DFT results

In4PAsSb2 (Pmm2, no. 25) by DFT-PBEsol -> V/N 31 A^3/atom
bismuth phosphate (Cmcm, no. 63) by LAK -> V/N 14 A^3/atom; vs observed: BiPO4 (P21/m): volume 13.44 Å³/atom (diffraction)
NbS2Br2, sheet by DFT-PBEsol -> CBM effective mass 0.89 m_0
Ag6AlSb (Pmm2, no. 25), +1% [010] uniaxial strain by DFT-PBE -> maximum distance from Al to its first-shell neighbors 3.050 Å, average lateral strain -0.427 %
lead zirconate (Amm2, no. 38) by DFT (LDA) -> calculated electronic band gap 2.6 eV
LiCuMn2O4 (P-1, no. 2), biaxially strained by -1.2% in the (001) plane by PET-OMat-S (machine-learned potential) -> V/N 12 A^3/atom
WMoN3F3 (Cm, no. 8), biaxially strained by -1.2% in the (100) plane by PW91 -> calculated electronic band gap 0.0 eV
ordered Ga0.5Al0.5N (P3m1, no. 156), P3m1 ordering, 17% unlike pairs by DFT-r2SCAN (remark: doubtful: it includes the strain energy of another functional's geometry) -> configurational energy relative to the ordered P3m1 structure containing 33% unlike pairs 0.013 meV atom⁻¹
AuCuI2 (P3m1, no. 156) by DFT-PBE -> V/N 32 A^3/atom
Cu2HfWO6 (R-3, no. 148) by PET-MAD-S 1.6 (machine-learned potential) -> G_VRH 72.17 GPa, Young's modulus (Voigt–Reuss–Hill average) 194.7 GPa, elastic constant C11 335.4 GPa, elastic constant C12 185.8 GPa, elastic constant C13 167.3 GPa, elastic constant C33 251.5 GPa
AlB2-type NbB2 (P6/mmm), -2% uniaxial strain along [0001] by DFT-PBEsol -> minimum optical phonon frequency ω_min at the Γ point (imaginary modes negative) 441.6 cm-1
W3Ta4 (R3m) by DFT-PBEsol -> enthalpy of formation 0.3 eV atom⁻¹
BaPdO2 (P4/mmm, no. 123) by MACE-MPA-0 (machine-learned potential) -> Debye temperature (elastic) 319.2 K
WSnO4 (P4/mmm, no. 123), biaxially strained by +1.2% in the (110) plane by DFT-PBE (remark: doubtful) -> E_strain 4.556 meV atom⁻¹
LaRuSi (P4/nmm, no. 129), biaxially strained by -4.5% in the (001) plane by DFT-PBEsol -> minimum optical phonon frequency ω_min at the Γ point (imaginary modes negative) 98.64 cm-1
ordered Cs0.5K0.5Cl (R-3m, no. 166), under an applied pressure of 6 GPa by GW (G0W0@PBEsol) -> calculated minimum vertical band gap 7.934 eV
InAlPAs (Pmm2, no. 25) by DFT-PBE (remark: doubtful) -> low-frequency dielectric constant 13
FeZn13 (C2/m), +1% biaxial strain in the (001) plane by r2SCAN+rVV10 -> calculated electronic band gap 0.0 eV
chromium trioxide (Ama2, no. 40), +1.5% [001] uniaxial strain by PBE+D3(BJ) (remark: without LO-TO splitting) -> highest Γ-point phonon frequency 1049 cm-1
zabuyelite (Li2CO3) (C2/c), +0.8% biaxial strain in the (001) plane by rev-vdW-DF2 -> V/N 10 A^3/atom; vs observed: unstrained Li2CO3 (C2/c): volume 9.74 Å³/atom (diffraction)
ZrSnSe4, two-dimensional crystal, under an in-plane biaxial strain of -0.8% by DFT-PBEsol -> density of states within about 0.2 eV of the Fermi energy 0.195 states/eV per atom
lead(II) oxide, two-dimensional crystal, in-plane uniaxial ε = -2.4%, ⊥ shortest lattice translation by GLLB-SC -> calculated electronic band gap 4.9 eV
MnFe2 (C2/m, no. 12), -1.5% [100] uniaxial strain by MACE-MPA-0 (machine-learned potential) (remark: doubtful) -> E_strain 1.532 meV atom⁻¹, axial stress under uniaxial loading (tensile positive) -3.075 GPa
MgInAlO4 (R3m, no. 160), +2% strain along [1-100], no Poisson relaxation by PBE+D3(BJ) (remark: doubtful) -> hole effective mass mh* harmonically averaged over directions 2.788 m_0